| Crystal | Space group | Case | Functional | Calculated band gap [eV] | experimental value |
|---|---|---|---|---|---|
| gamma-aluminum hydride | - | - | HSE06@PBE | 4.2 | AlH3 (R-3c): optical gap 3.72 eV (powder, UV-vis diffuse reflectance absorption edge) |
| nickel (Ni) | - | (001) facet, 21.1 Å film | r2SCAN | 0.0 | bulk Ni (Fm-3m): band gap 0 eV (a metal, no gap) |
| LiCuSn2 (11-20) | P-3m1 | 6.4 Å film | PBE | 0.0 | - |
| Cd4SeS3 | P-43m | - | r2SCAN | 1.4 | - |
| ordered Sc0.6Ga0.4N | Immm | - | PW91 | 1.1 | - |
| ordered Ge0.75Si0.25 (010) | Imm2 | 19.6 Å film, hydrogen-capped | HSE06@PBE | 0.9 | - |
| YSc4N5 | I4/mmm | - | revPBE | 0.0 | - |
| InAlNSb (11-20) | P3m1 | 3.9 Å film | PBEsol | 1.5 | - |
| lithium thiogallate (LiGaS2) | P-3m1 | (10-10) facet, 15.3 Å film | HSE06@PBE | 2.3 | bulk LiGaS2 (orthorhombic Pna21): band gap 4.15 eV (single crystal, optical absorption) |
| low cristobalite (silica) | - | - | LAK | 5.8 | SiO2 (phase not stated): band gap 9.0 eV (indirect) |
| GaAlO3 | - | film with its surfaces parallel to the (0001) planes, about 9 Å thick | HSE06@PBE | 5.2 | - |
| Ag2Cu | - | (0001) film, about 13 Å thick ({111} on the underlying cubic axes), with Mg for the outermost Ag | WC | 0.0 | - |
| alpha-GeSe | Pnma | sheet, 3 layers | HSE03 | 1.3 | GeSe (Pnma): band gap 1.26 eV (nanostructure, 4 layers, diffuse reflectance) |
| LiI | Fm-3m | (110) surface, 10.6 Å film | HSE06@PBE | 4.5 | bulk LiI (NaCl structure, Fm-3m): band gap 6.1 eV |
| strontium fluoride (SrF2) | Pnma | - | LDA | 7.4 | - |
| HfTiBr6Cl2 | P2 | - | HSE06 | 2.9 | - |